Simulation summary

At the r²SCAN level, Na2CdF4 in Pbam, No. 55 shows a r²SCAN energy gap without spin-orbit interaction of 4.71 eV.

According to r²SCAN, RbAlF4 in P4/mbm has a r²SCAN energy gap without spin-orbit interaction of 8.19 eV.

At the r²SCAN level, ScVO2(SeO3)2 in P2_1/c, No. 14 shows a r²SCAN energy gap without spin-orbit interaction of 2.78 eV.

According to r²SCAN, La2NBr2F in Ibam, No. 72 has a r²SCAN energy gap without spin-orbit interaction of 3.07 eV.

At the r²SCAN level, Pd(AsF6)2 in P-1, No. 2 shows a r²SCAN energy gap without spin-orbit interaction of 0.99 eV.

According to r²SCAN, Fr2AcAgCl6 in Fm-3m has a r²SCAN energy gap without spin-orbit interaction of 3.86 eV.

According to r²SCAN, LiI (lithium iodide) in Fm-3m, No. 225 has a r²SCAN energy gap without spin-orbit interaction of 5.01 eV. In experiments on it, the band gap is 6.4 eV.

According to r²SCAN, SrGaAtO6 in P-31c, No. 163 has a r²SCAN energy gap without spin-orbit interaction of 1.82 eV.